First-principles data

| formula | space group | system | functional | result | experimental value |
|---|---|---|---|---|---|
| TaSbI | P3m1 | on the lattice of TaAsI | rev-vdW-DF2 | density of states within about 0.2 eV of the Fermi level 0.635 states/eV per atom; mean Fermi velocity 4.765 10⁵ m/s | - |
| hexagonal MoP | - | - | PBE | density of states within about 0.2 eV of the Fermi level 0.406 states/eV per atom; mean Fermi velocity 6.010 10⁵ m/s | - |
| TlSrHg2 | Fm-3m | on the lattice of NaSrHg2 | LDA | density of states within about 0.2 eV of the Fermi level 0.447 states/eV per atom; mean Fermi velocity 9.726 10⁵ m/s | - |
| Ti4CrN5 | Immm | - | rSCAN | density of states within about 0.2 eV of the Fermi level 0.374 states/eV per atom; spin polarisation near the Fermi level -7.05 %; largest spin moment on one atom 2.474 μB | - |
| MnFe3 | C2/m | - | LDA | density of states within about 0.2 eV of the Fermi level 1.623 states/eV per atom; mean Fermi velocity 2.944 10⁵ m/s; largest spin moment on one atom 0.000 μB | - |
| In2GeGa2Te5 | R3m | - | r2SCAN | density of states within about 0.2 eV of the Fermi level 0.389 states/eV per atom | - |
| Mg2CuZnO4 | P4/mmm | - | r2SCAN | density of states within about 0.2 eV of the Fermi level 0.175 states/eV per atom | - |
| Pb2SnTaO6 | P4/mmm | - | r2SCAN | density of states within about 0.2 eV of the Fermi level 0.288 states/eV per atom | - |
| MoReSe4 | P-6m2 | - | PBE | density of states within about 0.2 eV of the Fermi level 0.565 states/eV per atom | - |
| NiAgAl2 | R3m | biaxially strained by +3% in the (0001) plane, cell otherwise fixed | PBEsol | density of states within about 0.2 eV of the Fermi level 0.519 states/eV per atom; mean Fermi velocity 5.179 10⁵ m/s; mean in-plane stress, positive in tension 6.452 GPa | - |
| Hf2Rh | I4/mcm | - | LDA | density of states within about 0.2 eV of the Fermi level 1.196 states/eV per atom | - |
| YNbCoNi | Amm2 | at 6 GPa | SCAN | density of states within about 0.2 eV of the Fermi level 0.732 states/eV per atom; mean Fermi velocity 3.170 10⁵ m/s | - |
| Cu2CdSnO4 | P-3m1 | - | r2SCAN | density of states within about 0.2 eV of the Fermi level 0.342 states/eV per atom; spin polarisation near the Fermi level -64.66 %; largest spin moment on one atom 0.179 μB | - |
| Li2ZnTaO4 | P-6m2 | - | WC | density of states within about 0.2 eV of the Fermi level 0.079 states/eV per atom | - |
| ZrCu2Cd | Fm-3m | - | PBE+SOC | density of states within about 0.2 eV of the Fermi level 0.358 states/eV per atom; mean Fermi velocity 5.331 10⁵ m/s | - |
| NiSi | F-43m | - | PBE | density of states within about 0.2 eV of the Fermi level 0.491 states/eV per atom; mean Fermi velocity 8.354 10⁵ m/s; energy relative to the Pmmn structure 691.9 meV/atom | - |
| HfZrCN | P3m1 | - | WC | density of states within about 0.2 eV of the Fermi level 0.322 states/eV per atom; mean Fermi velocity 5.035 10⁵ m/s | - |
| CrNbO4 | Cmmm | - | PBEsol | density of states within about 0.2 eV of the Fermi level 0.195 states/eV per atom; spin polarisation near the Fermi level 83.36 %; largest spin moment on one atom 2.677 μB | - |
| Ru3Cu3Al2 | R-3m | - | LDA | density of states within about 0.2 eV of the Fermi level 0.944 states/eV per atom; spin polarisation near the Fermi level 16.29 %; largest spin moment on one atom 0.837 μB | - |
| ThCr2Si2-type SrPd2Sb2 | - | - | rev-vdW-DF2 | density of states within about 0.2 eV of the Fermi level 0.374 states/eV per atom | - |
| double perovskite Ba2CoWO6 | - | (001) biaxial strain, ε = +1.5% | PBE | density of states within about 0.2 eV of the Fermi level 0.444 states/eV per atom; spin polarisation near the Fermi level -99.99 %; largest spin moment on one atom 2.568 μB | unstrained Ba2CoWO6 (cubic double perovskite, rock-salt ordered, Fm-3m): ordered moment 2 μB (powder, for Co, 2 K, neutron diffraction) |
| TiN | - | biaxially strained by +2% in the (110) plane, cell otherwise fixed | LDA | density of states within about 0.2 eV of the Fermi level 0.430 states/eV per atom; mean Fermi velocity 6.908 10⁵ m/s | - |
| MoMnB2 | I41md | - | LDA | density of states within about 0.2 eV of the Fermi level 0.526 states/eV per atom; spin polarisation near the Fermi level 12.38 %; largest spin moment on one atom 1.634 μB | - |
| MoVTe4 | P-6m2 | - | LDA | density of states within about 0.2 eV of the Fermi level 0.423 states/eV per atom; spin polarisation near the Fermi level -14.74 %; largest spin moment on one atom 0.713 μB | - |